DFT results

ZnCdTi2C2Se2 (Pmm2), 2 + 2 superlattice
functional: PET-MAD-S 1.6 (machine-learned potential)
formation energy: -0.30 eV per atom

GeS2 (Ibam)
functional: DFT-LDA
formation energy: -0.38 eV per atom
experiment: GeS2 (P21/c): formation enthalpy -125 kJ/mol, or -0.431 eV per atom (at 298 K, by fluorine bomb calorimetry)